Calculated properties

With PET-OMat-S (machine-learned potential), we obtain for Nb₃VP₄ (space group #156) (remark: doubtful: it relaxed to a cell whose proportions differ from the given one's by over 8%; without LO-TO splitting) a maximum zone-center phonon frequency (no LO-TO splitting) of 374 1/cm.
Calculations on diamond cubic silicon (space group #227) with PET-OMat-S (machine-learned potential) yield an orientation-averaged phonon thermal conductivity at room temperature of 150.9 W/(m K) and a mean κ_lat of the monoisotopic crystal at room temperature of 160.0 W/(m K). When it is measured, the thermal conductivity is 1.48 W/(cm K), or 148 W/(m K) (diamond, 300 K).
With GFN1-xTB (tight binding), we obtain for WMo₂S₂Se₄ (space group #8) (+2.4% strain applied along the [010] axis) a mean atomic volume of 18.9 A^3/atom.
With r2SCAN, we obtain for CsMgAuSe₂ (space group #67) (remark: without LO-TO splitting) a maximum zone-center phonon frequency (no LO-TO splitting) of 332 1/cm.
Calculations on CuCdAlS₃ (space group #8) ((001) in-plane biaxial strain of -2%) with r2SCAN yield a wavenumber of the lowest-lying optical phonon at the Brillouin zone centre (negative if imaginary) of 56.99 1/cm.
Calculations on Lu₂TiO₅ (space group #15) with SevenNet-l3i5 (machine-learned potential) yield a mean atomic volume of 12.7 A^3/atom.
With HSE06, we obtain for Zr₂MoPd (space group #123) a mean atomic volume of 18.5 A^3/atom.
With optB88-vdW, we obtain for PNO2Cl6 (space group C2/m) a calculated band-gap energy of 0.55 eV.
With HSE06, we obtain for Cu₂TiTe₃ (space group #44) a mean atomic volume of 27.6 A^3/atom. Measurements on Cu2TiTe3 (C2/m) find a volume of 22.98 Å³/atom (diffraction).
With WC, we obtain for Ru₅Al (space group #187) an average DOS within approximately ±0.2 eV of the Fermi level of 0.743 states/eV per atom.
Calculations on MgCdS₂ (space group #156) (-1% strain applied along the [11̄00] axis) with r2SCAN yield a mean atomic volume of 23.9 A^3/atom.
Calculations on WPtAl (space group #129) with HSE06 yield a calculated band-gap energy of 0.00 eV.